First-principles data

GeSn2S3Se3, sheet by GGA-PBE (remark: doubtful) => electron affinity χ 5.59 eV
Sn4PbGeS6 [No. 12] by PET-OMAD-S (machine-learned potential) => K_0 57 GPa
PIN (Pb2InNbO6) [No. 38] by AM05 (remark: doubtful: it includes the strain energy of another functional's geometry) => formation energy -1.87 eV atom⁻¹
CuPt7 [No. 225], +1% uniaxial strain along [110] by GFN1-xTB (tight binding) => V/N 16.8 Å³ per atom; vs expt.: unstrained CuPt7 (Fm-3m): volume = 14.77 Å³/atom (diffraction)
Ba2MnReSb4 [I-4m2], +0.75% uniaxial strain along [110] by GGA-PBE => a 4.354 angstrom, c 24.91 angstrom, theoretical density 7.056 g/cm^3, average nearest-neighbor distance 3.001 angstrom, smallest first-neighbour distance of rhenium 2.692 angstrom, longest Re bond length in the first coordination shell 2.692 angstrom
W2MoGeSi5 [No. 8], +2% biaxial strain in the (001) plane by r2SCAN meta-GGA => longest W bond length in the first coordination shell 2.721 angstrom, out-of-plane strain normal to (001) -0.662 %
NaAgClBr [No. 160], -1.5% biaxial strain in the (0001) plane by GGA-PBEsol => calculated VBM–CBM gap 2.12 eV
fluorite-type lutetium dihydride [No. 225], -1% biaxial strain in the (001) plane by r2SCAN meta-GGA => theoretical density 9.491 g/cm^3, average nearest-neighbor distance 2.159 angstrom, smallest first-neighbour distance of hydrogen 2.159 angstrom, longest H bond length in the first coordination shell 2.159 angstrom, out-of-plane strain normal to (001) 0.881 %; vs expt.: unstrained LuH2 (fluorite, Fm-3m): density = 9.22 g/cm³